[a learned potential, on a structure that the potential relaxed and DFT didn't] monoclinic SrMgVN3 [Cc]: mean atomic volume of the structure optimised with a machine-learned potential and not with DFT = 14.28 Å³/atom, MLIP formation energy (MLIP-relaxed structure, no DFT relaxation) = -1.035 eV atom⁻¹, ML-potential decomposition energy (negative if stable, structure relaxed by the potential and not by DFT) = 40 meV atom⁻¹
[a learned potential, on a structure that the potential relaxed and DFT didn't] tetragonal Li2Co2GaGe [P4mm]: mean atomic volume of the structure optimised with a machine-learned potential and not with DFT = 15.11 Å³/atom, MLIP formation energy (MLIP-relaxed structure, no DFT relaxation) = -0.169 eV atom⁻¹, ML-potential decomposition energy (negative if stable, structure relaxed by the potential and not by DFT) = 139 meV atom⁻¹
[a learned potential, on a structure that the potential relaxed and DFT didn't] tetragonal BaBiWPO8 [I-4]: mean atomic volume of the structure optimised with a machine-learned potential and not with DFT = 15.21 Å³/atom, MLIP formation energy (MLIP-relaxed structure, no DFT relaxation) = -2.282 eV atom⁻¹, ML-potential decomposition energy (negative if stable, structure relaxed by the potential and not by DFT) = 196 meV atom⁻¹
[a learned potential, on a structure that the potential relaxed and DFT didn't] NaSiBO4 [I-4]: mean atomic volume of the structure optimised with a machine-learned potential and not with DFT = 10.58 Å³/atom, MLIP formation energy (MLIP-relaxed structure, no DFT relaxation) = -2.860 eV atom⁻¹, ML-potential decomposition energy (negative if stable, structure relaxed by the potential and not by DFT) = 8 meV atom⁻¹ [observed: NaSiBO4 (P63): volume 10.25 Å³/atom (diffraction)]
[a learned potential, on a structure that the potential relaxed and DFT didn't] monoclinic Cr2O5 [C2/c]: mean atomic volume of the structure optimised with a machine-learned potential and not with DFT = 12.18 Å³/atom, MLIP formation energy (MLIP-relaxed structure, no DFT relaxation) = -1.668 eV atom⁻¹, ML-potential decomposition energy (negative if stable, structure relaxed by the potential and not by DFT) = 55 meV atom⁻¹
[a learned potential, on a structure that the potential relaxed and DFT didn't] AgInSn2S6 [C2/m]: mean atomic volume of the structure optimised with a machine-learned potential and not with DFT = 22.44 Å³/atom, MLIP formation energy (MLIP-relaxed structure, no DFT relaxation) = -0.516 eV atom⁻¹, ML-potential decomposition energy (negative if stable, structure relaxed by the potential and not by DFT) = 30 meV atom⁻¹
[a learned potential, on a structure that the potential relaxed and DFT didn't] tetragonal YCuVO5 [P4mm]: mean atomic volume of the structure optimised with a machine-learned potential and not with DFT = 13.22 Å³/atom, MLIP formation energy (MLIP-relaxed structure, no DFT relaxation) = -2.379 eV atom⁻¹, ML-potential decomposition energy (negative if stable, structure relaxed by the potential and not by DFT) = 239 meV atom⁻¹
[a learned potential, on a structure that the potential relaxed and DFT didn't] triclinic Li2ZnC2O6 [P-1]: mean atomic volume of the structure optimised with a machine-learned potential and not with DFT = 9.99 Å³/atom, MLIP formation energy (MLIP-relaxed structure, no DFT relaxation) = -1.899 eV atom⁻¹, ML-potential decomposition energy (negative if stable, structure relaxed by the potential and not by DFT) = 41 meV atom⁻¹